cubic Lu1 Ru2 Sc1 (space group #225) was studied in DFT-r2SCAN, where its ρ_calc equals 10.17 g/cm3, its energy above the lowest-energy combination of other phases equals 7 meV atom⁻¹, its cohesive energy per atom equals 5.73 eV/atom and its density of states at the Fermi energy equals 0.75 per eV per atom.

B2 TiCo (space group Pm-3m) (double counting: fixed, kelvin: 600) was studied in r2SCAN+DMFT at 600 K with a fixed double counting, where its magnetic-ion character at the poorer band edge in DMFT, set to 0 if gapless or if a wide band determines the gap equals 0.00 %.

Within DFT-PBEsol, a (103)-oriented tetragonal La1 Si1 Zn3 surface (space group #107) is found to have a surface energy γ of 1.3 J m-2.

Experiment gives LaScO3 (Pnma) a density of 5.786 g/cm³ (perovskite, from unit-cell volume). Within DFT-r2SCAN, orthorhombic LaScO3 (space group Pnma) is found to have a ρ_calc of 5.78 g/cm3, an energy above the lowest-energy combination of other phases of -62 meV atom⁻¹ and a cohesive energy per atom of 7.12 eV/atom.

rhombohedral Co(ClO4)2 (cobalt diperchlorate) (space group #148) was studied in DFT-r2SCAN, where its enthalpy of formation equals -0.1 eV/atom.

Within an optimally tuned hybrid (PBE-based), Ba2Ag2HfSe5 (space group C2/m) is found to have a SR exact-exchange weight from optimal tuning of 36.5 % and a spatial spread of the Wannier orbital on which the hybrid functional is tuned of 2.97 Å².

orthorhombic Mn2 N1 Zn1 (space group #63) was studied in DFT-r2SCAN, where its ρ_calc equals 6.65 g/cm3, its energy above the lowest-energy combination of other phases equals 19 meV atom⁻¹ and its density of states at the Fermi energy equals 0.22 per eV per atom.

KNdO2 (space group R-3m) was studied in DFT-r2SCAN, where its depth of the in-gap state of the self-trapped hole equals 1.98 eV and its energy gain upon hole self-trapping equals 0.549 eV.

Within DFT-r2SCAN, hexagonal Al72 Au1 La23 (space group #187) is found to have a magnetic moment per atom of 0.0 μB/atom.

tetragonal Ba1 Ca7 O24 Ti8 (space group #119) was studied in DFT-HSE06, where its magnetic moment per atom equals 0.0 μB/atom.

a (010)-oriented β-CsCoO2 surface was studied in r2SCAN+U, where its adsorption energy for H2O bound to a cationic metal or metalloid centre equals -0.82 eV, its adsorption energy for NH3 bound to a cationic metal or metalloid centre equals -0.41 eV and its adsorption energy difference (H2O minus NH3) at a metal or metalloid cation site equals -0.41 eV.

a (11-26)-oriented rhombohedral As1 Sb2 Te1 surface (space group #166) was studied in r2SCAN+rVV10, where its surface energy γ equals 0.3 J m-2.

monoclinic C2 Nb2 Ti1 (space group #15) was studied in DFT-r2SCAN, where its V/N equals 13 Å³ per atom.

Within DFT-r2SCAN, Ca4Zr4Ge7BO28 (space group P1) is found to have an enthalpy of formation of -2.7 eV/atom.

In the lab, SmScO3 (Pnma) shows an optical gap of 5.55 eV (from extrapolating the direct absorption edge, at an unstated temperature, by spectroscopic ellipsometry, on a film). Within DFT-HSE06, perovskite samarium scandium oxide (remark: 4f levels left out) is found to have a calculated bandgap of 6.2 eV.

trigonal Hf1 N1 Ti1 (space group #156) was studied in DFT-r2SCAN, where its largest local moment equals 0.09 μ_B, its magnetic polarization J equals 0.07 T and its abs(P(E_F)) equals 19 %.

Within DFT-r2SCAN, orthorhombic C1 V3 (space group #63) (without spin polarization) is found to have a V/N of 11 Å³ per atom.

monoclinic Hg1 Ho2 O4 (space group #12) was studied in DFT-HSE06 (remark: 4f levels left out), where its calculated min. direct gap equals 3.86 eV and its calculated electronic band gap E_g with SOC included equals 3.64 eV.

Within RPBE, a (102)-oriented orthorhombic Ge4 Sc1 Th1 surface (space group #38) is found to have a RPBE ΔE_ads(*N) of -1.07 eV.

Within DFT-r2SCAN, orthorhombic P1 S4 Sc5 (space group #71) is found to have a phonon-limited resistivity at room temperature along the most conductive direction (r2SCAN) of 25.23 micro-ohm cm, a maximum-to-minimum directional resistivity ratio from the r²SCAN functional of 1.05, a phonon-limited resistivity at 77 K from the Ziman formula (r2SCAN) of 3.55 micro-ohm cm, a phonon-limited (1/ρ)(dρ/dT) at room temperature from r2SCAN of 0.371 % per K, a Drude relaxation time at room temperature (r2SCAN) of 5.7 fs and a Drude plasma frequency calculated with r2SCAN of 5.75 eV.

Within DFT-r2SCAN, a (121)-oriented orthorhombic Au3 In3 Sr1 surface (space group #59) is found to have a surface energy γ of 0.7 J m-2.

tetragonal Hf1 K4 Se4 (space group #137) was studied in r2SCAN+rVV10, where its magnetic moment per atom equals 0.0 μB/atom.

hexagonal FeInO3 (ion: O, by: vacancy, directions: 1) was studied in a search for hops corrected in HSE06 (with a learned potential, which alone relaxed some or all structures) (remark: here with no correction for the supercell's size), where its O vacancy migration barrier along the lowest-energy path (HSE06) equals 1.19 eV.

Dy3Sb2Se (space group Immm) was studied in r2SCAN+rVV10, where its compression modulus equals 74 GPa.